Within r²SCAN+rVV10, SrLaGaO<sub>4</sub> (strontium lanthanum gallium oxide) (I4mm, no. 107) is found to have an average volume per atom of 13.2 Å³ per atom.

Within DFT (r2SCAN), Lu<sub>4</sub>Ni<sub>2</sub>B<sub>3</sub>C<sub>4</sub> (I4/mmm, no. 139) is found to have an average volume per atom of 12.1 Å³ per atom.

Within DFT (r2SCAN), PdPtBe2 (P4/mmm) is found to have an average volume per atom of 11.2 Å³ per atom.

CrMoO<sub>4</sub> (chromium molybdenum oxide) (Pm, no. 6) was studied in r²SCAN+U, where its average volume per atom equals 11.2 Å³ per atom.

Zn<sub>2</sub>SeS (P-4m2, no. 115) was studied in r²SCAN+rVV10, where its average volume per atom equals 20.9 Å³ per atom.

Within DFT (r2SCAN), palladosilicide (Pd<sub>2</sub>Si) is found to have an average volume per atom of 14.1 Å³ per atom. Experiment gives it a volume of 13.94 Å³/atom (diffraction).

Fe<sub>2</sub>AuF<sub>3</sub> (iron gold fluoride) (C2, no. 5) was studied in r²SCAN+U, where its average volume per atom equals 20.1 Å³ per atom.

Within DFT (r2SCAN), Ag3Sb (P4/nmm) is found to have an average volume per atom of 20.1 Å³ per atom. Experiment gives Ag3Sb (Pmm2) a volume of 18.93 Å³/atom (diffraction).

Within DFT (r2SCAN), Cs2Ta4O11 (P-3m1) is found to have an average volume per atom of 14.8 Å³ per atom.

Within DFT (r2SCAN), Na<sub>3</sub>TlBr<sub>4</sub> (sodium thallium bromide) (Pm-3m, no. 221) is found to have an average volume per atom of 30.4 Å³ per atom.

Within DFT (r2SCAN), Zr<sub>5</sub>Be<sub>2</sub>C<sub>5</sub> (zirconium beryllium carbide) (R-3m, no. 166) is found to have an average volume per atom of 11.8 Å³ per atom.

Within DFT-PBE, Si2N2ICl (Pc) is found to have an average volume per atom of 22.0 Å³ per atom.

TiVOsSi (titanium vanadium osmium silicide) (F-43m, no. 216) was studied in DFT-PBE, where its average volume per atom equals 13.9 Å³ per atom.

the Re-Mn-Ir compound ReMn<sub>6</sub>Ir<sub>6</sub> (I4mm, no. 107) was studied in DFT (r2SCAN), where its average volume per atom equals 13.8 Å³ per atom.

BaSO4 (F-43m) was studied in DFT-PBE, where its average volume per atom equals 16.8 Å³ per atom. In the lab, BaSO4 (Pnma) shows a volume of 14.45 Å³/atom (diffraction).

Within DFT (r2SCAN), Ag<sub>2</sub>TiO<sub>3</sub> (silver titanium oxide) (Fddd, no. 70) is found to have an average volume per atom of 12.5 Å³ per atom. In experiments on Ag2TiO3 (C2/c), the volume is 13.18 Å³/atom (diffraction).